LaAgOSe (P4/nmm): calculated and measured properties

### Lattice constant c
| source | value | notes |
|---|---|---|
| r²SCAN | 9.419 Å | calculated |
| PBEsol | 9.153 Å | calculated |
| HSE06 | 9.398 Å | calculated |
| lab | 9.3 Å | - |

### Lattice constant a
| source | value | notes |
|---|---|---|
| HSE06 | 4.129 Å | calculated |
| PBEsol | 4.09 Å | calculated |
| r²SCAN | 4.129 Å | calculated |
| lab | 4.125 Å | - |